Calculated properties

the relaxation of a second structure type (PBEsol) run on yttrium platinum antimonide (F-43m), type: PbFCl finished: calculated Kohn–Sham gap of the PbFCl-type phase = 0.00 eV
r2SCAN run on alpha-rubidium azide finished: compression modulus = 21 GPa; vs measured: bulk modulus = 18.4 GPa (295 K, in-situ high-pressure X-ray diffraction)